First-principles data

rhombohedral CsGeCl3 (space group R3m) by MS2 => ΔHf -1.42 eV per atom
Mn5Si3-type Zr5Si3 by PET-OMATPES (a learned potential that was trained on r2SCAN), at its own relaxed structure and not DFT's => ΔHf -0.86 eV per atom; vs measured: formation enthalpy -146.7 kcal/mol (298 K)
Sc5Pb3 (space group P63/mcm) by BEEF-vdW => ΔHf -0.39 eV per atom; vs measured: formation enthalpy -490 kJ/mol (give or take 0.03, by direct synthesis calorimetry)
Sc5Si3 (space group P63/mcm) by PBE0 => ΔHf -0.83 eV per atom; vs measured: formation enthalpy -719.1 kJ/mol (solute-solvent drop calorimetry at 1473 K)
monoclinic Na2Ti6O13 (space group C2/m) by PBE+D3 => ΔHf -2.92 eV per atom; vs measured: formation enthalpy -6320 kJ/mol (powder, 298.15 K, hydrofluoric acid solution calorimetry)
karrooite (MgTi2O5) by r2SCAN+D3 => ΔHf -3.29 eV per atom; vs measured: formation enthalpy -2509 kJ/mol (298 K, NIST-JANAF thermochemical tables)
orthorhombic ZnSeO3 (space group Pbca) by MS2 => ΔHf -1.09 eV per atom; vs measured: ZnSeO3 (α): formation enthalpy -636.8 kJ/mol (298 K, approximate, derived from dissolution enthalpy, acid solution calorimetry)
Heusler Rh2MnSn by HSE06 => ΔHf -0.81 eV per atom